Computed values

formula, space group, theory, band gap Eg including spin-orbit coupling (r2SCAN) [eV], observed
trigonal LiBaGaF6, "P312, trigonal", r²SCAN + SOC, 7.26, -
tetragonal lanthanum vanadate, "I41/amd, tetragonal", r²SCAN + SOC, 3.45, "LaVO4 (monoclinic monazite, P21/c): band gap 3.4 eV (powder, 300 K, diffuse reflectance)"